When Ti4AlC2N3 [#160] is calculated with DFT-LDA, the calculated energy band gap is 0.00 eV.

Experiment gives unstrained Y2Ru2O7 (cubic pyrochlore, Fd-3m) an ordered moment of 1.36 μB (for Ru, neutron powder diffraction). When yttrium ruthenate [#227] (uniaxially strained by -1% along [001]) is calculated with DFT (PBEsol), the density of electronic states g(E) within roughly 0.4 eV on either side of the Fermi level is 0.696 states/eV per atom, the degree of spin polarisation around E_F is -13.59 % and the maximum site-projected spin moment is 0.215 μB.

When Ag5Pd3 [#10] is calculated with N12, the calculated energy band gap is 0.00 eV.

When Ti2NiAl3 [R-3m] is calculated with DFT (PBEsol), the elastic constant C33 is 271.6 GPa, the elastic constant C44 is 93.14 GPa, the Poisson's ratio (Voigt–Reuss–Hill average) is 0.214, the polycrystalline P-wave velocity is 7.707 km/s, the shear sound speed (polycrystalline) is 4.647 km/s and the elastic-constant Debye temperature T_D is 626.5 K.

We ran HSE06+D3(BJ) on Sn3S3Se2Te [#156] (under biaxial strain of +0.8% in the (0001) plane) (remark: doubtful: the average over energy may be far from the value at the Fermi level itself, and can even change the other way) and found that its density of electronic states g(E) within roughly 0.2 eV on either side of the Fermi level is 0.090 states/eV per atom.

When Fe2Ru9Cu [#123] (under biaxial strain of +1.5% in the (001) plane) is calculated with DFT (r2SCAN) (remark: doubtful), the magnetic moment per atom is 0.10 μB per atom.

We ran rev-vdW-DF2 on GaSeBr7 [#7] (under uniaxial strain of +2% in the [100] direction, other dimensions fixed) and found that its conduction-band effective mass is 1.81 m_0.

We ran DFT (PBEsol) on Fe6InSi [P-6m2] and found that its atomic volume is 12.1 Å³/atom.

When MnTeS2 [R-3m] (-2% biaxial strain in the (0001) plane) is calculated with PBEsol+DMFT, the highest long-lived on-site d-electron moment in the paramagnetic (PM) phase is 2.120 μB and the instantaneous d-shell moment (maximum over sites) is 2.601 μB.

We ran DFT (PBEsol) on Ca2Ni2O5 [#123] (under biaxial strain of +1.2% in the (110) plane) and found that its atomic volume is 11.1 Å³/atom.

When Ag3TeSe3Br [#160] is calculated with hybrid DFT (HSE06), the calculated energy band gap is 1.65 eV.

When CuZn2P2O8 [#2] is calculated with MACE-MPA-0 (machine-learned potential), the softest optical mode frequency at q = 0 (negative if unstable) is 101.3 cm⁻¹.

When BaBi2Al2O7 [#155] is calculated with DFT (PBEsol), the calculated energy band gap is 3.30 eV.

When Cs2AuAs [#63] is calculated with PET-OMat-S (machine-learned potential), the Hill shear modulus is 3.95 GPa, the polycrystalline Young's modulus (Hill) is 10.79 GPa, the Poisson's ratio (Voigt–Reuss–Hill average) is 0.366, the polycrystalline P-wave velocity is 1.804 km/s, the shear sound speed (polycrystalline) is 0.829 km/s and the elastic-constant Debye temperature T_D is 82.11 K.

When CoAu3 [#139] is calculated with DFT (r2SCAN) (remark: not the ground state; without LO-TO splitting), the highest optical phonon frequency at Γ is 162 cm⁻¹.

We ran DFT (r2SCAN) on RuPtRhAl [#216] and found that its atomic volume is 14.2 Å³/atom.

We ran HSE06+D3 on C2HgN2Te2 [#12] and found that its calculated energy band gap is 2.05 eV.

We ran DFT (PBEsol) on PtPdLiGa [P4mm] and found that its calculated energy band gap is 0.00 eV.

We ran hybrid DFT (HSE06) on Pb3CdTe4 [R-3m] (-1.2% biaxial strain in the (0001) plane) and found that its strain along the (0001) plane normal is 1.259 %.

When In5Ga3P4As4 [Cm] (+1.5% biaxial strain in the (010) plane, other dimensions held) is calculated with hybrid DFT (HSE06), the calculated energy band gap is 0.79 eV.

We ran DFT (PBEsol) on Au2Al2GeO6 [#12] and found that its orientationally averaged effective hole mass (harmonic average) is 1.823 m_0.

We ran DFT (r2SCAN) on SnPbGe3Si [Cc] and found that its E_form is 0.15 eV per atom.

When CaLiAs [#187] is calculated with DFT (PBEsol), the softest optical mode frequency at q = 0 (negative if unstable) is 103.3 cm⁻¹.

When SrCa2Sc4O9 [#155] is calculated with MACE-MPA-0+D3(BJ) (machine-learned potential), the atomic volume is 13.2 Å³/atom.